Within HSE06+D3, trigonal Bi4As2S3 [P-3m1, trigonal] is found to have a computed band gap of 0.9 eV.

Within HSE06+D3(BJ), triclinic C10H12Cl2AgN4O2 [P-1, triclinic] (at 6 gigapascals) is found to have a computed band gap of 0.0 eV.

Within r²SCAN, SnZnGe2O6 [R3] (R3 order with 58% unlike pairs) is found to have a computed band gap of 1.1 eV.

orthorhombic Pb2SeTe [Pmn2_1, orthorhombic] was studied in HSE12, where its computed band gap equals 1.0 eV. In the lab, PbSe0.5Te0.5 (alloy, Fm-3m) shows a band gap of 0.3 eV (300 K, optical gap).

monoclinic TaW2S6 [Cm, monoclinic] (uniaxially strained by -0.8% along [010]) was studied in DFT-LDA, where its computed band gap equals 0.0 eV.

triclinic C7H11NO5 [P-1, triclinic] (uniaxially strained by -1% along [010]) was studied in RS-DDH, where its computed band gap equals 5.5 eV.

YScO3 [Pnma] (+1% uniaxial strain along [100]) was studied in DD-PBE0, where its computed band gap equals 6.6 eV. Experimentally, YScO3 (phase not stated) has a band gap of 5.8 eV (film, co-sputtered on Ge).

Within HSE06+D3(BJ), monoclinic C2N4O4S3 [C2/c, monoclinic] is found to have a computed band gap of 2.8 eV.

orthorhombic Zr2ZnAl [Pmmm, orthorhombic] was studied in HSE, where its computed band gap equals 0.0 eV.

Within HSEsol, hexagonal NbMo3Co3 [P-6m2, hexagonal] (uniaxially strained by -1.5% along [11-20]) is found to have a computed band gap of 0.0 eV.

hexagonal ZrTaGa4 [P6/mmm, hexagonal] was studied in HSE, where its computed band gap equals 0.0 eV.

cubic Ba2OsCoO6 [Fm-3m, cubic] was studied in TM (remark: not the ground state), where its computed band gap equals 0.0 eV.

Within HSE06+D3, monoclinic POF [P2_1, monoclinic] (uniaxially strained by +2.4% along [001]) is found to have a computed band gap of 5.4 eV.

tetragonal LaVGeN [P4/nmm, tetragonal] was studied in r²SCAN, where its computed band gap equals 0.0 eV.

Co3NiAl2 [Cm] (+0.8% biaxial strain in the (100) plane) was studied in HSEsol, where its computed band gap equals 0.0 eV.

triclinic C4H6N2O4 [P-1, triclinic] (at 1 gigapascals) was studied in TM, where its computed band gap equals 3.2 eV.

Fe4Co3Mn [Pmmm] (on the lattice of Fe4Pt3Mn) was studied in HISS, where its computed band gap equals 0.0 eV.

trigonal PbRu2S6 [P-31m, trigonal] (at 6 gigapascals) was studied in SCAN+rVV10, where its computed band gap equals 0.0 eV.

Within mBEEF, trigonal SnPt2S4Se2 [P3m1, trigonal] (ε_biax = +1.5% in the (0001) plane) is found to have a computed band gap of 0.8 eV.

rhombohedral Hg2Zn3S5 [R3m, rhombohedral] (-3% strain along [1-100], no Poisson relaxation) was studied in HSE, where its computed band gap equals 1.6 eV.

Within HSE, orthorhombic CuFeCoSnGe [Pmma, orthorhombic] (udud magnetic order) is found to have a computed band gap of 0.0 eV.

Within DFT-LDA, Au12In3Sn [P4/mmm] is found to have a computed band gap of 0.0 eV.

Within HSE, monoclinic CsAgAu2Se2 [C2/m, monoclinic] (ε_biax = -0.8% in the (001) plane) is found to have a computed band gap of 2.6 eV.

Within PBEsol+SOC, tetragonal LaPdAl5 [P4/mmm, tetragonal] is found to have a computed band gap of 0.0 eV.

Within HSEsol, monoclinic Nb3W6Mo2 [C2/m, monoclinic] is found to have a computed band gap of 0.0 eV.

rhombohedral CoAu2AgIn2 [R3m, rhombohedral] was studied in HSE, where its computed band gap equals 0.0 eV.

Within HSE, Co2Pt2Ni3Al7 [P4/mmm] (-1% biaxial strain in the (001) plane) is found to have a computed band gap of 0.0 eV.

Ba3SrCu4O8 [Cm] was studied in GGA-PBEsol, where its computed band gap equals 0.0 eV.

trigonal TaSn2SSe5 [P3m1, trigonal] was studied in HSE06+D3(BJ), where its computed band gap equals 0.0 eV.

rhombohedral In2B2Al3P7 [R3m, rhombohedral] was studied in HSE, where its computed band gap equals 0.9 eV.

Within HSE, tetragonal EuMg2Ag4 [I4/mmm, tetragonal] is found to have a computed band gap of 0.0 eV.

Within optB88-vdW, hexagonal xenon [P6_3/mmc, hexagonal] (at 4 gigapascals) is found to have a computed band gap of 6.5 eV. In the lab, Xe (solid) at ambient pressure shows a band gap of 9.28 eV (Wannier exciton series limit, exciton absorption spectra).